compound & symmetry & case & method & volume per atom [Å³ per atom] & experimental value \\
\hline
Ti3HfN4 & No. 65 & - & DFT-LDA & 9.6 & - \\
AlBaSiH & No. 156 & ε_[0001] = -2.4%, uniaxial & PET-MAD-S 1.6 (machine-learned potential) & 20.8 & - \\
Bi3Mg6Sb & No. 8 & - & PET-OMAD-S (machine-learned potential) & 27.1 & - \\
KZnSb & P-6m2 & - & DFT (PBEsol) & 30.9 & KZnSb (P63/mmc): volume 31.24 Å³/atom (diffraction) \\
fluorite-type Ga2Au & - & - & RPBE+D3 & 19.4 & volume 18.57 Å³/atom (diffraction) \\
NaCl-type CaSe & - & - & DFT (PBEsol) & 25.4 & - \\
ZnTe & F-43m & - & bond-order (force field) & 27.4 & volume 28.08 Å³/atom (diffraction) \\
B11 AgZr & - & under 3 GPa pressure & DFT (PBEsol) & 18.9 & AgZr (P4/nmm) at ambient pressure: volume 19.85 Å³/atom (diffraction) \\
L12 Ni3Ge & - & under 12 GPa pressure & SevenNet-0 (machine-learned potential) & 10.7 & - \\
AlCuTi2 & No. 139 & - & PET-MAD-S 1.6 (machine-learned potential) & 14.8 & - \\
PtCoO2 & R-3m & +1.5% biaxial strain in the (0001) plane & DFT (PBEsol) & 10.3 & - \\
SbBN2 & No. 115 & - & PET-MAD-S 1.6 (machine-learned potential) & 10.3 & - \\